First-principles data

Q: What does r2SCAN meta-GGA give for intermetallic Fe13Sn3 in Pm-3m?
A: The crystallographic density Dx is 8.41 g/cc, the E_hull (compound itself excluded from the hull) is 66 meV per atom, the cohesive energy of the solid is 4.34 eV/atom and the DOS at EF is 0.49 per eV per atom.

Task: estimate the r2SCAN meta-GGA result for the plutonium cobalt boride PuCo2B2 in I4/mmm.
Answer: surface energy of the most stable facet and termination 1.08 J/m2

Task: estimate the r2SCAN meta-GGA result for Ca2Se3O8 in P-1.
Answer: crystallographic density Dx 3.78 g/cc, E_hull (compound itself excluded from the hull) -9 meV per atom and cohesive energy of the solid 4.40 eV/atom

Task: estimate the DFT (PBEsol) result for Hf2TaC2 in C2/c.
Answer: net magnetization 0.00 μB/atom

Q: What does r2SCAN meta-GGA give for intermetallic MgPdAl(101) in Imma?
A: The specific surface energy is 1.25 J/m2.

Q: What does r2SCAN meta-GGA give for V5GaC2 in P63/mmc?
A: The net magnetization is 0.00 μB/atom.

Task: estimate the r2SCAN meta-GGA result for intermetallic Nb3Pt in Fm-3m.
Answer: shear modulus 76 GPa and elastic modulus 205 GPa

Task: estimate the r2SCAN+rVV10 result for CaScBi in P4/nmm.
Answer: weighted surface energy γ̄ (Wulff shape) 0.71 J/m2, ECS flatness 1.442, elongation of the equilibrium crystal habit 1, Wulff shape sphericity Ψ 0.88 and E_f of a 5 nm nanoparticle -0.625 eV/atom

Task: estimate the r2SCAN meta-GGA result for the manganese iron germanide MnFe6Ge6 in P6/mmm.
Answer: shear modulus 73 GPa and elastic modulus 182 GPa

Task: estimate the r2SCAN meta-GGA result for a dilute P solute in Ti2Mo2C3 in C2/m.
Answer: solution energy of P on the C site 0.81 eV, E_sol(P_C) at the solubility limit 2.43 eV and P_C defect relaxation volume ΔV_rel 10.1 Å3

Q: What does r2SCAN meta-GGA give for the bismuth platinum telluride BiPt2Te3 in P-3m1?
A: The shear modulus is 26 GPa and the elastic modulus is 68 GPa.

Q: What does r2SCAN meta-GGA give for the (001) surface of ZrMoMn in Cmcm?
A: The specific surface energy is 2.71 J/m2.

Q: What does r2SCAN meta-GGA give for NiGeP in P2_1/c?
A: The net magnetization is 0.00 μB/atom.

Task: estimate the r2SCAN meta-GGA result for Th6Mn23-type Fe23Y6.
Answer: average volume per atom 15.3 Å3/atom
Experiment gives Fe23Y6 (Fm-3m) a volume of 15.35 Å³/atom (diffraction).

Q: What does NEVPT2 give for the magnesium hafnium fluoride MgHfF6 in Fm-3m (ion: Ni2+, site: Mg)?
A: The Ni²⁺ ³T_2 absorption band energy is 0.83 eV, the position of the ³A_2(³F) → ³T_1(³F) band of Ni²⁺ is 1.44 eV and the Ni(II) ³T1(P) d–d band energy is 3.14 eV.

Q: What does RPBE against the same mixture relaxed again give for the copper scandium oxide Cu2ScO4 in C2/c (compare: mixture)?
A: The RPBE energy relative to the mixture of competing phases is 62 meV per atom.

Task: estimate the G0W0 with spin-orbit coupling result for Bi7InSb8O32 in C2.
Answer: theoretical energy gap 4.12 eV

Q: What does r2SCAN meta-GGA give for the indium gallium oxide In3GaO6 in R-3?
A: The formation energy per atom is -1.89 eV/atom.

Task: estimate the HSE06 hybrid DFT result for Sb2SiSe4 in R-3m.
Answer: theoretical energy gap 0.18 eV

Task: estimate the r2SCAN meta-GGA result for intermetallic BaPd3Cu2 in P6/mmm (face: (0 0 1)).
Answer: weighted surface energy γ̄ (Wulff shape) 1.26 J/m2, percentage of total facet area from the dominant form in the equilibrium morphology 28 %, ECS flatness 1, elongation of the equilibrium crystal habit 1.17, Wulff shape sphericity Ψ 0.98 and E_f of a 5 nm nanoparticle -0.207 eV/atom

Task: estimate the r2SCAN meta-GGA result for the tantalum gallium boride Ta4GaB in P4/nbm.
Answer: shear modulus 155 GPa and elastic modulus 380 GPa

Task: estimate the r2SCAN meta-GGA result for intermetallic ScPd4Au4 in I4/mmm.
Answer: shear modulus 47 GPa and elastic modulus 129 GPa

Task: estimate the r2SCAN meta-GGA result for the strontium cobalt gallium silicide Sr2Co4GaSi3 in P4mm.
Answer: shear modulus 61 GPa and elastic modulus 145 GPa

Task: estimate the r2SCAN meta-GGA result for the (131) surface of niobium tungsten boride Nb3W2B6 in Cmmm.
Answer: specific surface energy 2.60 J/m2